Calculated properties

When monoclinic Al2Mg3P4 (C2/c) is calculated with rMS-RPBEl, the hole mass (harmonic mean over directions) is 0.460 m_e.

When tetragonal SnRb2H5F (I4mm) is calculated with DFT-PBEsol, the hole mass (harmonic mean over directions) is 0.949 m_e and the median energy of the optical transitions is 7.088 eV.

When tetragonal AlAgSiSe4 (I-4) is calculated with DFT-PBEsol, the hole mass (harmonic mean over directions) is 0.974 m_e, the shear modulus (Hill average) is 20.82 GPa, the Young's modulus (Hill average) is 52.89 GPa, the elastic constant C11 is 55.83 GPa and the elastic constant C12 is 24.18 GPa.

We ran r²SCAN+rVV10 on 2H-tungsten diselenide (P6_3/mmc) (+2.25% shear, axes [11-20] and [1-100]) and found that its hole mass (harmonic mean over directions) is 0.827 m_e, its energy relative to the unstrained cell is 2.608 meV/atom and its shear stress is 1.788 GPa. Experiment gives WSe2 (1H monolayer, P63/mmc) a hole mass of 0.4 m_e (monolayer, doped, scanning SET compressibility).

When tetragonal HZO (HfZrO4) (P-4m2) (ε_biax = +2.4% in the (001) plane, all other strains zero) is calculated with DFT (r2SCAN) (remark: doubtful), the hole mass (harmonic mean over directions) is 1.395 m_e.

We ran DFT-PBEsol on rhombohedral nickel oxide (NiO) (R-3m) (+0.75% axial strain in the [1-100] direction) (remark: doubtful) and found that its hole mass (harmonic mean over directions) is 0.900 m_e. Experiment gives unstrained NiO (rocksalt, Fm-3m) a hole mass of 6 m_e.

When cubic HfCa6S8 (Fm-3m) (+1.5% axial strain in the [111] direction) is calculated with DFT (r2SCAN), the hole mass (harmonic mean over directions) is 0.686 m_e, the energy relative to the unstrained cell is 1.310 meV/atom and the uniaxial stress, positive in tension is 1.230 GPa.

When monoclinic Pt2ZrSe6 (C2/m) is calculated with rev-vdW-DF2 (remark: doubtful: the gap is so narrow that the bands may be inverted), the hole mass (harmonic mean over directions) is 0.514 m_e.

When C14Cl8S2 (P21/c) is calculated with r²SCAN+D3(BJ), the hole mass (harmonic mean over directions) is 2.080 m_e.

When chalcopyrite CuGaS2 (I-42d) is calculated with GLLB-SC, the hole mass (harmonic mean over directions) is 0.498 m_e. In experiments on it, the hole mass is 0.69 m_e (chalcopyrite).

When C16H11ClO (P1) (+2.25% uniaxial strain along [010], other dimensions held) is calculated with r²SCAN+rVV10, the hole mass (harmonic mean over directions) is 2.750 m_e, the energy relative to the unstrained cell is 0.293 meV/atom and the uniaxial stress, positive in tension is 0.414 GPa.

When Ga7AlTe3Se5 (P3m1) (+1.5% biaxial strain in the (0001) plane, other dimensions held) is calculated with r²SCAN+D3(BJ), the hole mass (harmonic mean over directions) is 0.306 m_e, the energy relative to the unstrained cell is 3.947 meV/atom and the mean in-plane stress, positive in tension is 1.634 GPa.

When KNaZn3O4 (Cm) (+2.25% biaxial strain in the (001) plane) is calculated with DFT (r2SCAN) (remark: doubtful), the hole mass (harmonic mean over directions) is 1.379 m_e.

We ran DFT-PBEsol on CsSnF3 (R3c) (on the lattice of CsPbF3) and found that its hole mass (harmonic mean over directions) is 0.886 m_e.

When orthorhombic GaNaSTe (Ima2) (4.5 GPa) is calculated with DFT (r2SCAN), the hole mass (harmonic mean over directions) is 0.708 m_e.

We ran DFT-PBEsol on KClF6 (R-3m) (+0.8% biaxial strain in the (11-20) plane) (remark: doubtful) and found that its hole mass (harmonic mean over directions) is 4.599 m_e.

We ran r²SCAN+D3(BJ) on monoclinic C10H18 (P2_1/c) (1 GPa) and found that its hole mass (harmonic mean over directions) is 2.093 m_e.

When monoclinic MoSr3O6 (P2_1/c) (ε_biax = -1% in the (100) plane) is calculated with DFT-PBEsol (remark: doubtful), the hole mass (harmonic mean over directions) is 3.469 m_e.

We ran GFN1-xTB (tight binding) on WSSe (P-6m2) (-0.5% biaxial strain in the (0001) plane) (remark: doubtful: it relaxed to a cell whose proportions differ from the given one's by over 8%) and found that its hole mass (harmonic mean over directions) is 1.167 m_e, its energy relative to the unstrained cell is 0.636 meV/atom and its mean in-plane stress, positive in tension is -1.149 GPa.

When beta-krypton difluoride is calculated with MGGAC, the hole mass (harmonic mean over directions) is 2.622 m_e.

When monoclinic CdAu2GeS3Se (Cm) is calculated with DFT-PBEsol (remark: doubtful: the gap is so narrow that the bands may be inverted), the hole mass (harmonic mean over directions) is 0.431 m_e.

We ran DFT (r2SCAN) on a 2D slab of gadolinium iodide (GdI3) and found that its hole mass (harmonic mean over directions) is 0.512 m_e and its largest spin moment on one atom is 6.785 μB.

When tetragonal Li4Rb3KTe4 (I4mm) (ε_biax = -1% in the (001) plane) is calculated with GLLB-SC (remark: doubtful), the hole mass (harmonic mean over directions) is 0.914 m_e.

When layered perovskite strontium pyroniobate (Cmc2_1) (ε_biax = -4.5% in the (001) plane, all other strains zero) is calculated with DFT (r2SCAN) (remark: doubtful), the hole mass (harmonic mean over directions) is 2.308 m_e.

When B7P4Sb3 (R3m) is calculated with optB88-vdW, the hole mass (harmonic mean over directions) is 0.322 m_e.

We ran DFT (r2SCAN) on rhombohedral Cd3Mg2Se3Te2 (R3m) (ε_biax = -3% in the (10-10) plane) and found that its hole mass (harmonic mean over directions) is 0.339 m_e, its energy relative to the unstrained cell is 12.01 meV/atom and its mean in-plane stress, positive in tension is -2.028 GPa.

When orthorhombic TiAgCu3Te4 (I222) (ε_biax = -2.4% in the (001) plane, all other strains zero) is calculated with GLLB-SC, the hole mass (harmonic mean over directions) is 0.909 m_e.

We ran rVV10 on triclinic C10H12P2O4 (P-1) and found that its hole mass (harmonic mean over directions) is 2.188 m_e.

When monoclinic LiH4PCO3 (P2_1/c) (+2.4% axial strain in the [010] direction) is calculated with r²SCAN+D3(BJ) (remark: doubtful), the hole mass (harmonic mean over directions) is 3.983 m_e.

We ran DFT-PBEsol on monoclinic WHfO5 (Pm) (ε_biax = +1% in the (001) plane) and found that its hole mass (harmonic mean over directions) is 2.350 m_e, its energy relative to the unstrained cell is 3.031 meV/atom and its mean in-plane stress, positive in tension is 4.099 GPa.

When monoclinic ZrHf2GeO8 (C2/m) is calculated with TASK, the hole mass (harmonic mean over directions) is 2.049 m_e.

When tetragonal Al2PSb (I-42d) (-2.4% [100] uniaxial strain, lateral dimensions fixed) is calculated with DFT-PBEsol, the hole mass (harmonic mean over directions) is 0.285 m_e, the energy relative to the unstrained cell is 4.627 meV/atom and the uniaxial stress, positive in tension is -2.486 GPa.